First-principles data

crystal	space group	system	functional	remark	result	measured
NbTa10V	C2/m	-	HSE06 hybrid DFT	-	DOS within ~0.4 eV of E_F 1.062 states/eV per atom	-
Ag4BaGe2Si2Sr	Amm2	-	r2SCAN+rVV10	-	DOS within ~0.4 eV of E_F 0.329 states/eV per atom; mixing enthalpy with respect to I4mm SrAg2GeSi and I4mm BaAg2GeSi 5.341 meV atom⁻¹	-
Nb3MoS8	R3m	-	DFT-LDA	-	DOS within ~0.4 eV of E_F 0.626 states/eV per atom	-
NbO2	C2/m	-	r2SCAN meta-GGA	-	DOS within ~0.4 eV of E_F 0.413 states/eV per atom	-
CSi3	P2/m	-	rVV10	-	DOS within ~0.4 eV of E_F 0.146 states/eV per atom	-
Ag3AlSn2Sr6	C2	-	HSE06 hybrid DFT	-	DOS within ~0.4 eV of E_F 0.519 states/eV per atom	-
manganese aluminum boride MAB phase	Cmmm	-	optB88-vdW+SOC	-	DOS within ~0.4 eV of E_F 0.583 states/eV per atom; maximum spin magnetic moment on a single atom 0.293 μ_B; maximum magnitude of the site-projected orbital moment 0.001 μ_B	ordered moment 0.71 μB (for Mn, 1.6 K, neutron powder diffraction)
Y2MnZnC	P4/mmm	-	HSE06 hybrid DFT	doubtful: it relaxed to a cell whose proportions differ from the given one's by over 8%	DOS within ~0.4 eV of E_F 0.394 states/eV per atom; spin polarization near the Fermi level 38.40 %; maximum spin magnetic moment on a single atom 3.744 μ_B	-
Ti3AlN2	P63/mmc	-	LDA (VWN)	-	DOS within ~0.4 eV of E_F 0.469 states/eV per atom	-
AuCFeMn	P2/m	-	rev-vdW-DF2	-	DOS within ~0.4 eV of E_F 0.683 states/eV per atom; spin polarization near the Fermi level -46.04 %; maximum spin magnetic moment on a single atom 2.471 μ_B	-
AgYZn	P-6m2	in the YAgAl lattice	optB86b-vdW	-	DOS within ~0.4 eV of E_F 0.759 states/eV per atom	-
WVSi4	P4/nmm	-	DFT (PBEsol)	-	DOS within ~0.4 eV of E_F 0.302 states/eV per atom; G_VRH 171.7 GPa; E_VRH 403.9 GPa; elastic modulus C11 340.5 GPa; elastic modulus C12 160.7 GPa; elastic modulus C13 96.34 GPa	-
CoMn4PdV6	I4/mmm	-	rMS-RPBEl	doubtful	DOS within ~0.4 eV of E_F 0.832 states/eV per atom; spin polarization near the Fermi level 16.55 %; maximum spin magnetic moment on a single atom 2.361 μ_B	-
NaCl-type lanthanum antimonide	-	-	LDA (VWN)	-	DOS within ~0.4 eV of E_F 0.203 states/eV per atom	-
AuCu2InSn2	P-4m2	-	r2SCAN meta-GGA	-	DOS within ~0.4 eV of E_F 0.310 states/eV per atom; max. Γ phonon freq. (computed cell) 188.6 cm-1; mixing enthalpy with respect to P42/mmc CuInSn and P42/mmc CuAuSn -7.152 meV atom⁻¹	-
S8TiV2Zr	C2/m	-	DFT-LDA	-	DOS within ~0.4 eV of E_F 0.639 states/eV per atom; spin polarization near the Fermi level 29.64 %; maximum spin magnetic moment on a single atom 0.603 μ_B	-